Simulation summary

At the hybrid DFT (HSE06) level, Ag2ZnSiTe4 [Pmn21] shows a calculated bandgap of 1.08 eV.

At the DFT (r2SCAN) level, the (100) ScRh2In surface [I4/mmm] shows a surface energy σ of 1.69 J/m².

According to DFT (r2SCAN), V5MoN6 [P-62m] has a r2SCAN square-wire resistivity ρ (w = 8 nm, T = 300 K) of 19.8 uOhm cm.

At the DFT (PBEsol) level, the (001) LiNbB4 surface [Immm] shows a surface energy σ of 2.93 J/m².

At the DFT (r2SCAN) level, Cu5CoGa2S8 [I-4m2] (wavelength: 555, thickness: 200) shows a minimum ħω_p over polarizations of 1.89 eV, a principal plasma energy ratio ħω_p,mid/ħω_p,max of 1, an optical reflectivity at a wavelength of 555 nm of 12 %, a plasmonic quality factor −ε1/ε2 at 555 nm of 0.00, a CIELAB L* of 44 and an a* value of 8.

At the hybrid DFT (HSE06) level, TlBaMg3V3O12 [C2/c] (temperature: 300) shows a c-axis κl at T = 300 K obtained by solving the BTE at the HSE06 level of 1.55 W/(m K).

According to DFT (r2SCAN), CuAl2Si2As5 [P1] has a ΔEf of -0.30 eV atom⁻¹.

According to DFT (r2SCAN), SrGd2O4 [Pnma] has a ΔEf of -3.51 eV atom⁻¹.

At the DFT (r2SCAN) level, Ba3LaRuO6 [R-3c] shows a ΔEf of -2.67 eV atom⁻¹.

According to DFT (r2SCAN), Mg2AlF7 [C2/m] has a calculated bandgap of 7.63 eV.

At the DFT (r2SCAN) level, TiNbVO6 [Cm] (remark: without LO-TO splitting) shows a highest Γ-point phonon frequency of 833 cm^-1.

According to r²SCAN, with independent particles, Nb17V6Tc8O16 [P4mm] has an Im(ñ) of the film at 365 nm of 3.15 and a n (film, λ = 365 nm) of 2.73.

According to DFT (r2SCAN), Ca4YN3 [R-3m] has a polarised reflectance contrast ΔR at 633 nm of 14 points, a mean interband contribution to Im ε between 800 and 2500 nm of 0.1, a mean absorption cross section per unit volume of a small sphere in water at wavelengths from 700 to 1350 nm of 13.5 μm² per μm³ and a mean absorption cross section per unit volume of a small sphere in water at wavelengths from 400 to 700 nm of 9.2 μm² per μm³.

According to DFT (r2SCAN), Ga4Ge3SiO8N4 [P2] has a G of 104 GPa and a Young's modulus of 268 GPa.

According to PBE0, ErReO5 [C2221] has a volumetric mass density of 6.61 g/cm³ and an E_hull (compound itself excluded from the hull) of 37 meV/atom.

At the Meep, on r²SCAN level, platinum cobaltate (CoPtO2) [R-3m] shows an image contrast of the mask's dense lines of 98.0 % and a two-pitch best-focus delta of the mask of 5.8 nm.

According to Ziman's formula (on r²SCAN's electron-phonon coupling, with PBEsol's spin-orbit correction), NiPd2Sn4 [R-3m] has a r2SCAN phonon-limited temperature coefficient of resistivity α at 300 K with any correction for spin-orbit coupling of 0.347 % per K.

According to r²SCAN+rVV10, Sr6Bi3O [Cmc21] has a volumetric mass density of 4.96 g/cm³, an E_hull (compound itself excluded from the hull) of 147 meV/atom, an atomisation energy per atom of 3.58 eV atom⁻¹ and a D(EF) of 0.40 per eV per atom.

At the r²SCAN+rVV10 level, the (10-10) ReB2-type ruthenium diboride surface shows a surface energy σ of 2.68 J/m².

At the r²SCAN+U level, LiMnAlF6 [P321] shows a V/N of 10.8 Å³/atom.

According to r²SCAN+rVV10, CsTlAg2I4 [P4/mcc] has a ΔEf of -0.77 eV atom⁻¹.

At the DFT (r2SCAN) level, iron mononitride (FeN) [P63mc] shows a V/N of 11.1 Å³/atom. As measured, FeN (F-43m) has a volume of 9.99 Å³/atom (diffraction).

According to hybrid DFT (HSE06), CaW6O12 [R-3] has a calculated bandgap of 2.23 eV.

At the DFT (r2SCAN) level, ScGa2Al [P4/mmm] shows a principal plasma energy ratio ħω_p,mid/ħω_p,max of 1, an integrated solar absorptance A_sol of an optically flat surface of 36 %, a luminous transmittance in daylight (10 nm film) of 9 %, a plasmonic quality factor −ε1/ε2 at 250 nm of 0.55, an optical reflectivity at a wavelength of 250 nm of 59 % and a polarised reflectance contrast ΔR at 250 nm of 2 points.

At the r²SCAN+rVV10 level, HfSe2S [P21/m] shows a smallest principal effective mass of holes of 0.42 m₀, a largest principal effective mass of holes of 12.9 m₀, a m*_DOS,h of 2.85 m₀, a vertical energy spacing from the valence band edge to the next band below of 0.17 eV, a minimum splitting between the top two valence bands near the VBM of 0.02 eV and a splitting between the spin-up and spin-down valence band maxima of 0.00 eV.

At the r²SCAN+rVV10 level, LiTlSe [P3m1] (remark: without spin-orbit coupling) shows a calculated bandgap of 0.31 eV.

At the r²SCAN+rVV10 level, the (001) Hf2MoTe2 surface [I4/mmm] shows a surface energy σ of 0.24 J/m².

At the hybrid DFT (HSE06) level, BaPbHf2(BO3)4 [R-3] shows a calculated bandgap of 5.65 eV.

According to DFT (r2SCAN), BaNiH3 [Pm-3m] has a maximum local magnetic moment of 0.51 Bohr magnetons, a magnetic polarization J of 0.00 T, a Fermi-level spin polarization magnitude of 0.00 % and an energy by which FM order is favored over the best competing order of -22 meV per magnetic atom.

At the Boltzmann equation in r²SCAN+rVV10, with Be's mass set to 65.4 level, BeGa2GeP4 [I-42m] (temperature: 300, mass of: Be, mass: 65.4) shows a wave-like tunneling fraction of the lattice thermal conductivity at 300 K from the Boltzmann transport equation in r2SCAN with the mass of one element altered of 0.44 %, a Γ_4ph/Γ_total of heat-carrying phonons at 300 K (r2SCAN, BTE, mass of one element changed) of 8.5 %, a mean free path Λ50 at which the normalized cumulative κ_lat reaches 0.5 (r²SCAN BTE, one element's mass modified, T = 300 K) of 415.8 nm, a BTE-calculated LTC along the a axis at 300 K using r2SCAN with one element assigned a different mass of 64.51 W/(m K), a b-axis lattice thermal conductivity at 300 K (BTE, r2SCAN) with the atomic mass of one element changed of 64.51 W/(m K) and a lattice thermal conductivity along the c axis at 300 K (BTE, r2SCAN, one element's mass modified) of 63.66 W/(m K).

At the DFT (r2SCAN) level, Ca2CdAs2 [Cmc21] (carriers: electrons, per-atom: 0.05) shows a SC transition temperature (r2SCAN, electron-doped, 0.05 e⁻/atom) of 2.8 K, a r2SCAN-based critical temperature for superconductivity in anisotropic theory under n-type doping of 0.05 electrons per atom of 3.4 K, an EPC constant λ at an n-type doping level of 0.05 electrons/atom (r2SCAN) of 0.61 and an Allen-Dynes logarithmic average frequency ωln for n-type doping of 0.05 carriers per atom, calculated with r2SCAN of 11.1 meV.

According to Boltzmann equation in the hybrid HSE06, with Ta's mass set to 121.8, FePt2TaO8 [Immm] (temperature: 300, mass of: Ta, mass: 121.8) (remark: without scattering by spins, k-mesh untested) has an average κL at 300 K (HSE06 BTE, one element's mass modified) of 28.54 W/(m K), a lattice thermal conductivity along the most conductive direction at 300 K from the Boltzmann transport equation (HSE06, atomic mass of one element changed) of 40.86 W/(m K), a HSE06 Boltzmann-transport lattice thermal conductivity κl along the poorest-conducting direction at 300 K after mass substitution on one element of 22.23 W/(m K), a κL,max/κL,min at 300 K (HSE06 phonon BTE, mass of one element altered) of 1.84, an average κL without isotope scattering at 300 K (HSE06 BTE, one element's mass modified) of 28.67 W/(m K) and an a-axis lattice thermal conductivity at 300 K (BTE, HSE06, atomic mass of one element modified) of 22.23 W/(m K).